Simulation summary

[rigid-ion Morse (force field)] Ba3ScAlO6 in I4mm: relative energy vs. Cmcm ordering = 28.57 meV/atom
[PET-MAD-S 1.6 (machine-learned potential)] Au3Sn in Fm-3m: atomic volume = 19.2 A^3/atom
[MACE-MPA-0 (machine-learned potential)] Ni2AgCuAl6 in P3m1: min. optical phonon freq. at Γ (imag. as negative) = 82.24 cm^-1
[HSEsol] Ta4Ir in #87 (remark: without LO-TO splitting): highest-frequency Γ mode without LO–TO splitting = 210 cm^-1
[vdW-DF2] Cu2CdGeS2Te2 in #40, +2.4% biaxial strain in the (100) plane: calculated VBM–CBM gap = 0.00 eV
[GGA-PBEsol] CsZnCdBO3Cl2 in #146, at 1.5 GPa: calculated VBM–CBM gap = 3.25 eV
[HISS] ordered In0.5Sc0.5N in #164: calculated VBM–CBM gap = 2.70 eV
[GGA-PBEsol] Ti4VGa3 in #139: arithmetic mean of the Voigt and Reuss shear moduli = 53.23 GPa, isotropic Young's modulus in the Voigt–Reuss–Hill (VRH) scheme = 141.5 GPa, elastic constant C11 = 239.3 GPa, elastic constant C12 = 44.91 GPa, elastic constant C13 = 127.5 GPa, elastic constant C33 = 163.6 GPa
[HSE12s] paraelectric LiTaO3, +2.25% shear strain between [0001] and [1-100]: calculated VBM–CBM gap = 4.93 eV; vs expt.: unstrained LiTaO3 (R3c): band gap = 4.5 eV (UV absorption edge)
[r²SCAN] Mo4CrW5Co2 in #12: θD from the mean sound velocity = 342.2 K
[PBEsol+U+D3(BJ)] LaAgF4 in P4/mmm: bulk modulus K = 83 GPa
[r²SCAN-L] L21 TiNi2Ga: atomic volume = 12.5 A^3/atom; vs expt.: volume = 12.71 Å³/atom (diffraction)
[GGA-PBEsol] Al3Si5N9O in Pbcm: atomic volume = 10.2 A^3/atom
[BEEF-vdW] Hf3ZrIn2C2 in #187 (remark: doubtful: it includes the strain energy of another functional's geometry): heat of formation = -0.72 eV per atom
[GGA-PBEsol] SrCoGaO6 in #149 (remark: doubtful: the run may have ended in a false, metastable or unconverged electronic or spin state): net magnetization = 0.04 μB per atom
[GGA-PBEsol] LaFeSi in #129, +1.5% biaxial strain in the (100) plane: density of states within about 0.2 eV of the Fermi energy = 0.920 states/eV per atom, strain energy per atom = 3.428 meV/atom, mean biaxial stress (tension positive) = 1.839 GPa
[HSE06] Ta4RhNi in #97: min. optical phonon freq. at Γ (imag. as negative) = 72.05 cm^-1
[optB88-vdW] C6H9N3O2 in P21 (remark: doubtful: it includes the strain energy of another functional's geometry): heat of formation = -0.35 eV per atom
[PET-OMat-S (machine-learned potential)] BeCd5S2Te4 in #156: min. optical phonon freq. at Γ (imag. as negative) = 16.66 cm^-1
[r²SCAN] Pd2B in P63/mmc: density of states within about 0.2 eV of the Fermi energy = 0.484 states/eV per atom
[GGA-PBEsol] Ga4Al4P5As3 in #25, at 4 GPa: median optical excitation energy = 4.434 eV
[PBEsol+SOC] WMo2SnSe8 in #156, on the lattice of WMo2VSe8: density of states within about 0.4 eV of the Fermi energy = 0.239 states/eV per atom
[r²SCAN] AuGeSb in P213: heat of formation = 0.00 eV per atom
[GGA-PBEsol] Sr12Ag2InGa in #65: atomic volume = 40.3 A^3/atom
[LDA] La2Cu2Au3 in #12, at 3 GPa: atomic volume = 19.0 A^3/atom
[r²SCAN+D3(BJ)] Ga5Al3Se5S3 in #156, at 3 GPa: calculated VBM–CBM gap = 1.04 eV
[PBEsol+DMFT] Co2PtNi2Al5 in #99, P4mm order with 27% unlike pairs: largest persistent d-electron local moment in the paramagnet = 0.225 μ_B, instantaneous d-shell moment (maximum over sites) = 1.331 μ_B, mass enhancement factor = 1.282
[SG4] InAuS in #166 (remark: doubtful: it includes the strain energy of another functional's geometry): heat of formation = 0.06 eV per atom
[r²SCAN] C12H12Cl4AuN2 in #2 (remark: doubtful: a missing or small moment may come from starting with too little spin, or none): density of states within about 0.4 eV of the Fermi energy = 0.123 states/eV per atom
[WC] Ba2Ca2Sb2Se in #139: heat of formation = -1.40 eV per atom
[OFR2] CoCr2Se4 in #12, +3% biaxial strain in the (001) plane, other dimensions held: density of states within about 0.2 eV of the Fermi energy = 0.377 states/eV per atom, spin polarisation in the vicinity of the Fermi level = 72.76 %, maximum local spin moment = 3.057 μ_B
[r²SCAN] Cd3Hg3S2Te4 in #156: atomic volume = 32.1 A^3/atom